Compound	Space group	Case	measured	Theory	Remark	Result
SiBr$_{2}$Cl	C2/m	-	-	r2SCAN+D4	-	formation energy from the elements -1.01 eV per atom
FeRuP	Pnma	spin polarisation off	-	r2SCAN	-	formation energy from the elements -0.33 eV per atom
La$_{2}$NiAlI	P6$_{3}$/mmc	spin polarisation off	-	r2SCAN	-	cell volume per atom 28.5 Å³/atom
AgInPo$_{2}$	I$\bar{4}$2d	-	-	HSE06	-	total magnetic moment per atom 0.00 μ_B/atom
Ba$_{2}$TiPoO$_{6}$	R$\bar{3}$	-	-	r2SCANh	-	total magnetic moment per atom 0.00 μ_B/atom
TaVRe$_{2}$	Fm$\bar{3}$m	-	-	r2SCAN	-	bulk modulus 295 GPa
Li3Ni2RuO6	C2/m	-	-	r2SCAN	the magnetic order is undecided	total magnetic moment per atom 0.00 μ_B/atom
LiGd$_{2}$FeO$_{6}$	P2$_{1}$/c	-	-	PBE	-	maximum local moment m$_{max}$ 6.79 Bohr magnetons; spontaneous magnetization 0.00 T; energy of the lowest non-ferromagnetic order relative to the ferromagnetic state -11 meV per magnetic atom
ThAs$_{2}$O$_{7}$	C2/c	-	ThAs2O7 (β, orthorhombic): density 5.62 g/cm³ (X-ray density, X-ray diffraction)	PBE	-	density 3.94 g/cm³; ΔE vs. competing phases -45 meV per atom; cohesive energy 5.43 eV per atom
CuFeCl$_{4}$	Cmcm	-	-	r2SCAN+rVV10	-	conduction band edge spin splitting 0.00 eV
SrZn2Sn2	P21/m	-	-	r2SCAN	-	total magnetic moment per atom 0.00 μ_B/atom
NiMn2O4	Fdd2	-	-	r2SCAN+U	-	density 5.13 g/cm³
LiCu$_{2}$AsSe$_{4}$	I$\bar{4}$	-	-	r2SCAN	-	formation energy from the elements -0.39 eV per atom
TiVC$_{2}$	I4$_{1}$/amd	compare: mixture	-	RPBE against the same mixture	-	E$_{RPBE}$(compound) − E$_{RPBE}$(competing-phase mixture) 49 meV per atom
ScNi$_{3}$B$_{2}$	P6$_{2}$22	-	-	r2SCAN	-	bulk modulus 219 GPa
PbFe$_{2}$O$_{4}$	I$\bar{4}$	-	-	r2SCAN+U	-	formation energy from the elements -1.47 eV per atom
LiV$_{2}$F$_{7}$	P$\bar{1}$	-	-	r2SCAN	-	total magnetic moment per atom 0.40 μ_B/atom
Li5GaS4	P21/m	-	-	r2SCAN	-	cell volume per atom 16.8 Å³/atom
ThO$_{2}$	Fm$\bar{3}$m	-	density 10 g/cm³ (face-centred cubic)	r2SCAN+U	-	density 9.98 g/cm³
GdCu2O4Cl	P4/mmm	-	-	r2SCAN	-	density 5.42 g/cm³; ΔE vs. competing phases 243 meV per atom; cohesive energy 4.49 eV per atom; D(E$_{F}$) 0.50 per eV per atom
HgCd$_{2}$I$_{6}$	I$\bar{4}$2m	-	-	r2SCAN	-	total magnetic moment per atom 0.00 μ_B/atom
NbAlB$_{4}$	P6/mmm	-	-	r2SCAN	-	bulk modulus 235 GPa
Zr$_{3}$MnOs$_{2}$	P4/mmm	-	-	r2SCAN	the magnetic order is undecided	maximum local moment m$_{max}$ 3.39 Bohr magnetons; spontaneous magnetization 0.23 T; abs(P(E$_{F}$)) 26 %; energy of the lowest non-ferromagnetic order relative to the ferromagnetic state 2 meV per magnetic atom
Nb$_{5}$Pd$_{4}$P$_{4}$	I4/m	-	volume 14.86 Å³/atom (295 K, diffraction)	r2SCAN	-	cell volume per atom 15.0 Å³/atom
TlNbF$_{6}$	R$\bar{3}$	-	-	r2SCAN+rVV10	-	calculated bandgap energy 4.22 eV
TaRu$_{2}$	Immm	-	-	r2SCAN	-	G 76 GPa; elastic modulus (E) 208 GPa
CsTh$_{2}$Te$_{6}$	Amm2	-	-	HSE06	-	total magnetic moment per atom 0.00 μ_B/atom
CdGa2Te4	I-42m	-	-	HSEsol	-	total magnetic moment per atom 0.00 μ_B/atom
zinc-blende ZnSe	F-43m	-	-	r2SCAN with spin-orbit coupling	-	energy separation between the valence-band maximum and the split-off band in r2SCAN 0.372 eV; VBM spin splitting (r2SCAN) 0.000 meV; r²SCAN spin-splitting energy ΔE at the CBM 0.000 meV; Rashba parameter at the conduction band minimum (r2SCAN) 0.00 eV Å; valence-band-edge valley splitting calculated with r²SCAN 0.000 meV
GdOF	R-3m	-	-	HSE06	-	cell volume per atom 13.9 Å³/atom
Hf$_{2}$NCl$_{2}$	P$\bar{3}$m1	-	-	r2SCAN+rVV10	-	calculated bandgap energy 0.00 eV
MgCoO$_{2}$	Pna2$_{1}$	-	-	r2SCAN+U	-	total magnetic moment per atom 0.00 μ_B/atom